Calculated properties

* MoSSe, sheet, in-plane εxx = εyy = +3%: DFT-PBEsol E_strained − E_unstrained 24.03 meV/atom, avg. in-plane σ2D (tension > 0) 4.217 N/m
* Co₃Mn [Pmmm]: DFT (LDA) (remark: doubtful) D(E) averaged from about 0.2 eV below to about 0.2 eV above EF 1.449 states/eV per atom, ⟨vF⟩ 2.782 10⁵ m/s, electron spin polarization in an energy window around EF -17.50 %, largest atomic spin magnetic moment 1.059 μB; vs experiment: Co0.75Mn0.25 (alloy, Fm-3m): ordered moment = 0.6 μB (for Co, average moment)
* AlPdLi₂ [F4̄3m], same cell size and shape as Li₂AgAl: DFT-PBEsol mean nearest-neighbour distance 2.704 Å, ⟨d⟩ from the Pd site to its 8 NNs 2.704 Å
* 2H-WSe₂, uniaxial strain ε = -0.8% along [11̄00]: GFN1-xTB (tight binding) volume per atom 18.7 Å3/atom; vs experiment: unstrained WSe2 (P63/mmc): volume = 20.15 Å³/atom (diffraction)
* PdNi3 [P4/mmm], -3.6% uniaxial strain along [110]: DFT-PBE average Poisson strain 1.479 %
* rock-salt InN [Fm3̄m], P = 12 GPa: PBE+rVV10L volume per atom 12.1 Å3/atom; vs experiment: InN (P63mc) at ambient pressure: volume = 15.39 Å³/atom (diffraction)
* TaC [P6₃/mmc]: DFT-PBEsol calculated energy gap 0.00 eV
* YCs₃I₃Br₃ [R3m], P = 1 GPa: DFT-PBEsol cell parameter a 8.980 Å, c 19.82 Å, calculated density 3.988 g/cm3, mean nearest-neighbour distance 3.073 Å, ⟨d⟩ from the Y site to its 6 NNs 2.843 Å
* Ca₄SbBiO [I4mm]: DFT-PBE calculated density 4.532 g/cm3, mean nearest-neighbour distance 2.730 Å, cell parameter a 4.723 Å, c 16.66 Å, ⟨d⟩ from the Sb site to its 9 NNs 3.297 Å
* AlB5N4P2 [Cm]: DFT (LDA) (remark: doubtful) harmonic mean of the directional hole effective masses 0.443 m_0
* Mg₆S₄TeSe [P3], ε_biax = -2.4% in the (0001) plane: PET-OMat-S (machine-learned potential) volume per atom 24.7 Å3/atom
* VHfO₄ [P4̄m2]: DFT-PBEsol largest atomic spin magnetic moment 1.038 μB
* CuNi [P-6m2], at 7.5 GPa: LDA (VWN) ⟨vF⟩ 3.439 10⁵ m/s
* Ta3W2C5 [I4/mmm]: PET-OMAD-S (machine-learned potential) lowest Γ-point phonon frequency excluding acoustic modes (imaginary reported as negative) -33.12 1/cm
* Zr₂SrBaS₆ [P6̄m2]: PBE+rVV10L volume per atom 24.7 Å3/atom
* HfSnO₄ [Cmmm]: DFT (LDA) average high-frequency dielectric constant 4.513, zero-frequency electronic refractive index (directional average) 2.124
* 2H-MoTe2 [P63/mmc], +1.5% uniaxial strain along [11-20]: DFT (LDA) volume per atom 24.6 Å3/atom; vs experiment: unstrained MoTe2 (P63/mmc): volume = 24.96 Å³/atom (diffraction)
* AlBiPAs [Pmm2], P = 0.5 GPa: revTPSS ⟨vF⟩ 5.707 10⁵ m/s
* C40 TaGe₂, ε_biax = -4.5% in the (101̄0) plane: PET-MAD-S 1.6 (machine-learned potential) E_strained − E_unstrained 82.28 meV/atom, mean in-plane stress (negative in compression) -20.32 GPa
* CoTi₂Si [F4̄3m], ε_biax = -1% in the (001) plane: DFT-PBE calculated density 5.613 g/cm3, mean nearest-neighbour distance 2.599 Å, shortest Co–neighbor distance in the first coordination shell 2.599 Å, longest Co–neighbour distance in the first coordination sphere 2.599 Å, (001) out-of-plane strain 1.080 %
* ZnMgSSe [P3m1], ε_biax = +1.2% in the (0001) plane: DFT-PBE volume per atom 24.4 Å3/atom
* BAlSbAs [Cm]: PET-MAD-S 1.6 (machine-learned potential) bulk modulus 73 GPa
* AlB2-type HfB2 [P6/mmm]: optB88-vdW (remark: without LO-TO splitting) highest optical phonon frequency at Γ 784 1/cm
* V₂Hf₃N₅ [R3̄m], +3% biaxial strain in (0001), no Poisson relaxation: SevenNet-0 (machine-learned potential) E_strained − E_unstrained 32.19 meV/atom, mean in-plane stress (negative in compression) 15.95 GPa